Within LDA, anatase hafnium dioxide is found to have a density of 8.632 g/cm³. As measured, HfO2 (phase not stated) has a density of 10.01 g/cm³. Sr$_{2}$ZrMnO$_{6}$ (P4/mmm, tetragonal) was studied in PBE (remark: not the ground state; without LO-TO splitting), where its highest optical phonon frequency at Γ equals 776 cm-1. Within PBE, a freestanding sheet of GeSe (germanium(II) selenide) (uniaxial ε = +1.5% along the shortest lattice translation) is found to have a strain energy E$_{s}$ of 0.914 meV per atom and a uniaxial stress (tension positive) of 0.486 N/m. trigonal tellurium (P3$_{1}$21, trigonal) (+3.6% biaxial strain parallel to (0001)) was studied in PBE+D3(BJ) (remark: without LO-TO splitting), where its highest optical phonon frequency at Γ equals 131 cm-1. Experiment gives unstrained Te (P3221) a highest zone-centre phonon of 141 cm⁻¹ (Raman at room temperature). Within PBE, Si$_{2}$CO$_{6}$ (C2, monoclinic) (+1.2% [010] uniaxial strain) is found to have a calculated E$_{g}$ of 6.49 eV. hexagonal boron nitride (-2% biaxial strain parallel to (0001)) was studied in rev-vdW-DF2, where its lattice parameter along the a axis equals 2.461 Å, its cell parameter along the c axis equals 6.564 Å, its density equals 2.393 g/cm³, its mean distance to the closest neighbouring atom equals 1.421 Å, its smallest first-neighbour distance of boron equals 1.421 Å and its distance from B to its farthest first-shell neighbor equals 1.421 Å. Measurements on unstrained BN (hexagonal, graphite type, P63/mmc) find a = 2.51, c = 6.69 Å (298 K). Measurements on unstrained BN (layered, graphite-like, P63/mmc) find a density of 2.25 g/cm³. Within PBEsol, CsO (caesium peroxide) (Immm, orthorhombic) (+3% [001] uniaxial strain) is found to have a softest optical mode frequency at q = 0 (negative if unstable) of 70.34 cm-1, an ε$_{∞}$ (isotropic average) of 3.263 and a mean long-wavelength refractive index of 1.806. Within PBE, monoclinic tungstic oxide (P2$_{1}$/c, monoclinic) (-0.8% [001] uniaxial strain) (remark: doubtful: the cells may differ in a second way, such as a distortion that only some of them made, so their differences needn't come from the stated change) is found to have a lattice parameter along the a axis of 7.714 Å, a lattice parameter b of 7.593 Å, a density of 6.735 g/cm³, a mean distance to the closest neighbouring atom of 1.811 Å, a smallest first-neighbour distance of oxygen of 1.792 Å and a distance from O to its farthest first-shell neighbor of 1.996 Å. Experiment gives WO3 (monoclinic, P21/c) a = 7.297, b = 7.528, c = 7.68 Å (powder, P21/n setting, XRD Rietveld refinement, on the paper's own axes). Experiment gives unstrained WO3 (monoclinic, P21/c) a density of 7.2 g/cm³. Sr$_{2}$ZrVO$_{6}$ (P4/mmm, tetragonal) was studied in PBE (remark: without LO-TO splitting), where its highest optical phonon frequency at Γ equals 768 cm-1. Within PBE+D3(BJ), InGaSeTe (R3m, rhombohedral) is found to have a formation enthalpy of -0.33 eV/atom. Within r2SCAN, Be$_{2}$Cd$_{2}$SeTe$_{3}$ (C2, monoclinic) is found to have an ε$_{s}$ of 10.1. Within PET-OMat-S (machine-learned potential), a freestanding sheet of ZrSnS$_{4}$ (biaxially strained in plane by -0.5%) is found to have a strain energy E$_{s}$ of 0.497 meV per atom and a mean normal membrane stress (tension positive) of -0.404 N/m. Ir$_{4}$CoCu$_{4}$Al$_{7}$ (Cmm2, orthorhombic) (-2.25% biaxial strain parallel to (100)) was studied in PBEsol, where its total magnetic moment per atom equals 0.13 μ_B/atom. InGa2N2Sb (I-4m2) was studied in PBEsol, where its density of electronic states g(E) within roughly 0.2 eV on either side of the Fermi level equals 0.267 states/eV per atom. RuCoPtSi$_{6}$ (I4mm, tetragonal) was studied in PBE, where its V/N equals 14.9 Å³/atom. Within HSE06@PBE, WS2 (P63/mmc) (+4.5% biaxial strain in the (0001) plane) (remark: doubtful: the step to a band edge, which was taken from another method's bands, may not hold here) is found to have a calculated E$_{g}$ of 0.91 eV. Experiment gives unstrained WS2 (2H, P63/mmc) a band gap of 1.4 eV (bulk, indirect). Within r2SCAN, CsW$_{3}$Cl$_{9}$ (P$\bar{3}$, trigonal) (+0.8% biaxial strain parallel to (0001)) (remark: doubtful: the average over energy may be far from the value at the Fermi level itself, and can even change the other way) is found to have a density of electronic states g(E) within roughly 0.4 eV on either side of the Fermi level of 0.357 states/eV per atom. Sr$_{2}$MgMoO$_{6}$ (strontium magnesium molybdenum oxide) (I4/m, tetragonal) (-1.2% [100] uniaxial strain) was studied in PBE, where its calculated E$_{g}$ equals 2.34 eV. When unstrained Sr2MgMoO6 (I4/m) is measured, the band gap is 2.7 eV (powder, diffuse reflectance). Within r2SCAN, YSc$_{2}$Al$_{2}$N$_{5}$ (R$\bar{3}$m, rhombohedral) is found to have a V/N of 10.8 Å³/atom. Within WC, antiperovskite Co$_{3}$InN is found to have a calculated E$_{g}$ of 0.00 eV. Mn2Co2N (Cmmm) was studied in HSE06, where its total magnetic moment per atom equals 1.80 μ_B/atom. Mn$_{3}$Cu$_{3}$ZnAl$_{5}$ (P4mm, tetragonal) was studied in PBEsol, where its V/N equals 12.7 Å³/atom. HfTiGe$_{2}$O$_{8}$ (Pm, monoclinic) (+2.4% [010] uniaxial strain) was studied in PW91 (remark: doubtful), where its electron effective mass m* equals 5.36 mₑ. willemite-II Si3N4 (I-43d) (at 12 GPa) was studied in GFN1-xTB (tight binding), where its V/N equals 9.9 Å³/atom. As measured, Si3N4 (P63/m) at ambient pressure has a volume of 10.40 Å³/atom (295 K, diffraction). BeNi$_{2}$O$_{4}$ (Fd$\bar{3}$m, cubic) was studied in PBE+U, where its highest spin moment of any atom equals 1.440 Bohr magnetons. MgGeN$_{2}$ (magnesium germanium nitride) (P3m1, trigonal) (P = 12 GPa) was studied in HSE06@PBE, where its calculated E$_{g}$ equals 1.94 eV. Measurements on MgGeN2 (Pna21) find a band gap of 4.28 eV (film, optical transmittance). Within BLYP, cubic perovskite KBiO3 (Pm-3m) is found to have a softest optical mode frequency at q = 0 (negative if unstable) of -55.51 cm-1. YSc$_{2}$Al$_{3}$N$_{6}$ (C2/m, monoclinic) was studied in PET-OMAD-S (machine-learned potential) (remark: without LO-TO splitting), where its highest optical phonon frequency at Γ equals 729 cm-1. SiGe (Cm, monoclinic) was studied in r2SCAN, where its calculated smallest valence-to-conduction band gap at the same k-point equals 1.237 eV. Within PBE+D3, SnSi3O8 (Immm) is found to have a reciprocal of the direction-averaged inverse hole effective mass of 1.415 mₑ. BaSrTi$_{2}$O$_{6}$ (BST 50/50) (Amm2, orthorhombic) (+3% biaxial strain parallel to (001)) was studied in PBE, where its V/N equals 13.5 Å³/atom. Within PBE, Fe$_{9}$PtNi$_{2}$ (P4/mmm, tetragonal) is found to have a density of electronic states g(E) within roughly 0.4 eV on either side of the Fermi level of 1.006 states/eV per atom, a spin polarisation near the Fermi level of -43.79 % and a highest spin moment of any atom of 2.727 Bohr magnetons.